Computed values

HSEsol predicts that cubic FeNi3S4 (P-43m, no. 215) (remark: doubtful) has a largest atomic spin magnetic moment of 2.828 Bohr magnetons.
HSE06 hybrid DFT predicts that monoclinic Rb4RuO4 (C2/m, no. 12) (on the lattice of Cs4RuO4) has a largest atomic spin magnetic moment of 1.391 Bohr magnetons.
HSE06 hybrid DFT predicts that triclinic CrWO4 (P-1, no. 2) has a largest atomic spin magnetic moment of 2.853 Bohr magnetons.
HSE06 hybrid DFT predicts that Y3CoInS7 (P63) (remark: doubtful: the run may have ended in a false, metastable or unconverged electronic or spin state) has a largest atomic spin magnetic moment of 1.182 Bohr magnetons.
HSE12 predicts that orthorhombic ordered Cs1.5Rb0.5IrClBr5 (Pmm2, no. 25) (at 2 GPa) (remark: doubtful: the run may have ended in a false, metastable or unconverged electronic or spin state) has a largest atomic spin magnetic moment of 0.746 Bohr magnetons.
r2SCAN meta-GGA predicts that CsScMnI6 (P312) (+3% biaxial strain in the (0001) plane) has a largest atomic spin magnetic moment of 4.578 Bohr magnetons.
rev-vdW-DF2 gives MnSnS4 (P2/m) (spins alternating (010) planes) a largest atomic spin magnetic moment of 2.735 Bohr magnetons and an energy relative to the FM-initialized state of 63.21 meV per Mn atom.
HSE06 hybrid DFT predicts that MnBAsO (Pmc21) has a largest atomic spin magnetic moment of 4.248 Bohr magnetons.
r2SCAN+rVV10 gives trigonal WV2S2Se4 (P3m1, no. 156) a largest atomic spin magnetic moment of 1.085 Bohr magnetons.
BEEF-vdW gives rhombohedral LiCr2IO6 (R3, no. 146) a largest atomic spin magnetic moment of 2.667 Bohr magnetons.
SCAN gives tetragonal MgV2O4 (I4_1/amd, no. 141) (at 2.5 GPa) a largest atomic spin magnetic moment of 1.749 Bohr magnetons. Experiment gives MgV2O4 (I41/amd) at ambient pressure an ordered moment of 0.7 μB (for V, neutron diffraction).
HSE06 hybrid DFT gives trigonal Cs2MnF6 (P-3m1, no. 164) (-1% biaxial strain in the (0001) plane) a largest atomic spin magnetic moment of 2.883 Bohr magnetons.
vdW-DF2 predicts that TiVO3 (R3c) has a largest atomic spin magnetic moment of 1.898 Bohr magnetons.
r2SCAN meta-GGA predicts that orthorhombic CuTa2O6 (Cmmm, no. 65) has a largest atomic spin magnetic moment of 0.688 Bohr magnetons.
r2SCAN meta-GGA predicts that tetragonal MnGa2Se4 (I-4, no. 82) (spins up-up-down-down) has a largest atomic spin magnetic moment of 4.234 Bohr magnetons and a relative total energy (ferromagnetic start = 0) of -3.378 meV per Mn atom. In experiments on MnGa2Se4 (I-4), the ordered moment is 4.8 μB (for Mn, neutron powder diffraction at 4.2 and 3 K).
r2SCAN meta-GGA predicts that tetragonal Rb2CoF4 (I4/mmm, no. 139) (spins ferromagnetic) has a largest atomic spin magnetic moment of 2.749 Bohr magnetons.
vdW-DF2 predicts that monoclinic Mg2V3O8 (C2/m, no. 12) has a largest atomic spin magnetic moment of 0.894 Bohr magnetons.
AM05+U gives trigonal RbFeO6I (P312, no. 149) (at 5 GPa) a largest atomic spin magnetic moment of 3.830 Bohr magnetons.
HSE06 hybrid DFT predicts that tetragonal Lu2Mn2O3Se2 (I4/mmm, no. 139) (on the lattice of Lu2Fe2O3Se2) has a largest atomic spin magnetic moment of 4.018 Bohr magnetons.
AM05 gives monoclinic NaMnO2 (P2/c, no. 13) a largest atomic spin magnetic moment of 3.457 Bohr magnetons. Measurements on NaMnO2 (C2/m) find an ordered moment of 2.92 μB (for Mn).
LDA+U predicts that trigonal RbCrSe2O8 (P-3, no. 147) has a largest atomic spin magnetic moment of 2.864 Bohr magnetons.
HSE06 hybrid DFT gives monoclinic MnTi2Se4 (C2/m, no. 12) (spins parallel) a largest atomic spin magnetic moment of 4.280 Bohr magnetons.
HSE06 hybrid DFT predicts that orthorhombic KTi2F7 (Cmmm, no. 65) has a largest atomic spin magnetic moment of 0.803 Bohr magnetons.
mBEEF predicts that trigonal LaMnSbO6 (P312, no. 149) (-2% biaxial strain in the (0001) plane) has a largest atomic spin magnetic moment of 2.776 Bohr magnetons.
PBE+U gives orthorhombic KNa2MnO3 (Pnma, no. 62) a largest atomic spin magnetic moment of 3.890 Bohr magnetons.
PBEsol+SOC gives monoclinic Cu2MnSiS3Se (Cm, no. 8) a largest atomic spin magnetic moment of 4.207 Bohr magnetons and a magnitude of the largest atomic orbital magnetic moment of 0.005 Bohr magnetons.
r2SCAN+rVV10 gives tetragonal CoNb2O6 (P4_2/mnm, no. 136) a largest atomic spin magnetic moment of 2.626 Bohr magnetons.
r2SCAN+SOC gives trigonal PbMn2Cl6 (P-31m, no. 162) a largest atomic spin magnetic moment of 4.502 Bohr magnetons and a magnitude of the largest atomic orbital magnetic moment of 0.005 Bohr magnetons.
PBEsol+SOC predicts that hexagonal H4MnNBr3 (P6_3, no. 173) (remark: not the ground state) has a largest atomic spin magnetic moment of 4.397 Bohr magnetons and a magnitude of the largest atomic orbital magnetic moment of 0.010 Bohr magnetons.
r2SCAN meta-GGA gives tetragonal Rb2FeF5 (P4/mmm, no. 123) (-3% uniaxial strain along [001]) a largest atomic spin magnetic moment of 4.213 Bohr magnetons, a strain energy of 5.826 meV atom⁻¹ and a stress along the uniaxial loading direction (positive for tension) of -3.227 GPa. In the lab, unstrained Rb2FeF5 (Pnma) shows an ordered moment of 3.4 μB (for Fe, extrapolated to low temperature, non-collinear, neutron diffraction).
DFT (PBEsol) gives tetragonal Sr2CoReO6 (I4/m, no. 87) a largest atomic spin magnetic moment of 2.324 Bohr magnetons.
r2SCAN meta-GGA gives tetragonal MoZrTi2O8 (P422, no. 89) (at 4.5 GPa) a largest atomic spin magnetic moment of 1.653 Bohr magnetons.